rev-vdW-DF2 run on BN [Fmm2, orthorhombic] (remark: without LO-TO splitting) finished: highest optical phonon frequency at Γ = 1342 1/cm; vs measured: BN (hexagonal, AA' stacking, P63/mmc): highest zone-centre phonon = 1366 cm⁻¹ (Raman spectroscopy)